Task: estimate the HSE result for rhombohedral CGeSi6 in R3m, #160 (remark: doubtful: it includes the strain energy of another functional's geometry).
Answer: formation energy from the elements 0.22 eV atom⁻¹

Q: What does PET-OMat-S (machine-learned potential) give for PbAs2O6 in P-31m?
A: The volume is 13.3 Å³ per atom.

Task: estimate the GGA-PBEsol result for orthorhombic GaAl2Ag3Au3Y3 in Imm2, #44 (+3.6% uniaxial strain along [001], other dimensions held).
Answer: average nearest-neighbor distance 2.876 angstrom, minimum distance from Ag to its nearest neighbors 2.863 angstrom and longest Ag–neighbour distance in the first coordination sphere 3.788 angstrom

Q: What does r²SCAN give for tetragonal AgTiZr in I4mm, #107 (-1% uniaxial strain along [100])?
A: The c is 11.85 angstrom, the ρ_calc is 7.163 g/cc, the average nearest-neighbor distance is 2.870 angstrom, the minimum distance from Ti to its nearest neighbors is 2.827 angstrom, the longest Ti–neighbour distance in the first coordination sphere is 3.125 angstrom and the average Poisson strain is 0.332 %.

Q: What does LDA give for monoclinic Zr3S3SeTe2 in Cm, #8 (remark: doubtful: the gap is so narrow that the bands may be crossed or inverted)?
A: The calculated VBM–CBM gap is 0.09 eV.

Task: estimate the r²SCAN result for trigonal In2AuPd in P-3m1, #164.
Answer: density of states within about 0.4 eV of the Fermi energy 0.393 states/eV per atom

Q: What does MACE-MPA-0 (machine-learned potential) give for CuPb2As3 in Cc?
A: The θ_D^el is 148.0 K.

Q: What does LDA give for orthorhombic In3AlNPAs2 in Amm2, #38 (remark: doubtful: it includes the strain energy of another functional's geometry)?
A: The mixing enthalpy with respect to Amm2 Al4NPAs2 and Amm2 In4NPAs2 is 59.05 meV per atom.

Q: What does GGA-PBEsol give for monoclinic Hg8CaSr3 in Cm, #8 (remark: doubtful: the reference from which the result counts may be unsound)?
A: The mixing enthalpy with respect to Imma CaHg2 and Imma SrHg2 is 6.288 meV per atom.

Task: estimate the PET-OMAD-S (machine-learned potential) result for cubic Mo2MgO4 in Fd-3m, #227 (at 3 GPa).
Answer: lowest zone-center optical phonon frequency (negative if imaginary) -385.1 1/cm

Task: estimate the GGA-PBEsol result for monoclinic VHfCa2N4 in P2/m, #10 (on the lattice of Ca2HfTaN4).
Answer: spin polarization ratio near the Fermi energy 52.25 % and max. atomic spin moment m_s 0.474 μ_B

Task: estimate the LDA result for orthorhombic CaSiO3 in P212121, #19 (remark: doubtful: it includes the strain energy of another functional's geometry).
Answer: formation energy from the elements -3.32 eV atom⁻¹
In the lab, CaSiO3 (triclinic, P-1) shows a formation enthalpy of -1635 kJ/mol.

Task: estimate the LC-ωPBE result for spinel Ga2ZnO4 in Fd-3m, #227 (-1.5% uniaxial strain along [111], other dimensions held).
Answer: calculated direct band gap 10.18 eV

Q: What does PET-MAD-S 1.6 (machine-learned potential) give for tetragonal Al2SrPo4 in I422, #97?
A: The C44 is 17.57 GPa, the Poisson's ratio (Voigt–Reuss–Hill average) is 0.265, the longitudinal sound speed in the polycrystalline material is 2.581 km s⁻¹, the polycrystalline shear wave velocity is 1.459 km s⁻¹ and the θ_D^el is 145.9 K.

Task: estimate the r²SCANh result for tetragonal SrBaSbF in P4/nmm, #129 (on the lattice of BaSrBiF).
Answer: calculated VBM–CBM gap 1.68 eV

Q: What does DD-r²SCANH give for monoclinic Al2SrO4 in C2, #5 (-0.75% biaxial strain in the (010) plane)?
A: The calculated direct band gap is 8.145 eV.
In experiments on unstrained Al2SrO4 (P21), the optical gap is 6.5 eV (onset of fundamental absorption in VUV spectra).

Q: What does MS0 give for orthorhombic Lu4PbBaO8 in Amm2, #38 (+3% biaxial strain in the (001) plane)?
A: The calculated VBM–CBM gap is 3.15 eV.

Task: estimate the HISS result for InAl3P4 in Pmm2.
Answer: calculated VBM–CBM gap 2.45 eV

Task: estimate the GGA-PBEsol result for orthorhombic In2Cu2NiCo3 in Fmmm, #69 (remark: doubtful: the cell and its end members may not have kept one structure).
Answer: mixing enthalpy with respect to P4/mmm Ni2CuIn and P4/mmm Co2CuIn 7.042 meV per atom

Task: estimate the PBEsol+U result for LaNi2B2C in I4/mmm.
Answer: volume 11.4 Å³ per atom

Task: estimate the r²SCAN result for Al2Ge2O7 in C2/m.
Answer: volume 10.7 Å³ per atom
In experiments on Al2Ge2O7 (C2/c), the volume is 11.39 Å³/atom (diffraction).

Q: What does PET-OMat-S (machine-learned potential) give for rhombohedral ScCsSTe in R3m, #160?
A: The volume is 31.0 Å³ per atom.

Task: estimate the r²SCAN result for orthorhombic SnCaSrO4 in Pmc21, #26.
Answer: relative permittivity ε_r (electronic contribution, averaged over directions) 3.675 and directionally averaged long-wavelength refractive index 1.917

Q: What does OFR2 give for trigonal Mo4NbZr in P-3m1, #164?
A: The volume is 16.6 Å³ per atom.